PbSnPAs (space group No. 160) by PBE -> V/N 30.1 Å3/atom
manganese diiodide (MnI2) (space group No. 12) by PET-OMat-S (machine-learned potential) (remark: doubtful: it includes the strain energy of another functional's geometry) -> ΔEf -0.58 eV/atom [measured: MnI2 (P-3m1): formation enthalpy -59.3 kcal/mol (298 K)]
SnSi3Ge4 (space group No. 115), +0.8% uniaxial deformation along [001] by GFN1-xTB (tight binding) (remark: doubtful: the gap is so narrow that the bands may be inverted) -> orientationally averaged effective hole mass (harmonic average) 0.127 m₀
divanadium nitride (V2N) (space group No. 136) by PBEsol -> electronic density of states near the Fermi level (within about 0.2 eV) 0.899 states/eV per atom
trilithium phosphide (Li3P) (space group No. 191) by PBE -> Voigt–Reuss–Hill shear modulus 14.91 GPa, Young's modulus (Voigt–Reuss–Hill average) 38.26 GPa, second-order elastic constant C11 78.47 GPa, second-order elastic constant C12 11.41 GPa, second-order elastic constant C13 0.23 GPa
DyZnTl (space group No. 194) by r2SCAN+D3(BJ)-ATM -> net magnetic moment μ 1.70 μB/atom
WNb (space group Cmmm) by WC -> V/N 16.5 Å3/atom
Ni (space group Im-3m) by PBE -> electronic density of states near the Fermi level (within about 0.2 eV) 1.661 states/eV per atom, average Fermi velocity 2.731 10⁵ m/s, spin polarization near the Fermi level -54.27 %, highest spin moment of any atom 0.527 μB [measured: Ni (Fm-3m): ordered moment 0.62 μB (for Ni, neutron scattering)]
CsCl-type MgAu, 12 GPa by PBEsol -> electronic density of states near the Fermi level (within about 0.2 eV) 0.248 states/eV per atom, average Fermi velocity 13.24 10⁵ m/s, m.p. 2076 K [measured: MgAu (Pm-3m) at ambient pressure: melting point 1150 °C (thermal analysis)]
HfWO4 (space group No. 7), +1% uniaxial deformation along [001] by PBEsol -> computed band gap 0.00 eV
AuIn2 (space group Fm-3m) by LAK -> V/N 25.4 Å3/atom [measured: volume 22.91 Å³/atom (diffraction)]
LaCuAl3 (space group No. 107), constrained to the LaAuAl3 lattice by PBE -> electronic density of states near the Fermi level (within about 0.2 eV) 0.306 states/eV per atom